Computed values

r2SCAN+D3(BJ)-ATM+SOC run on Hf2ZrS6 (space group Cm), +2% uniaxial strain along [100] finished: volume per atom = 22.4 Å³ per atom
PBEsol+D3(BJ) run on CsPbBr3 (space group R-3c) finished: volume per atom = 37.5 Å³ per atom; vs measured: CsPbBr3 (Pnma): volume 39.66 Å³/atom (293 K, diffraction)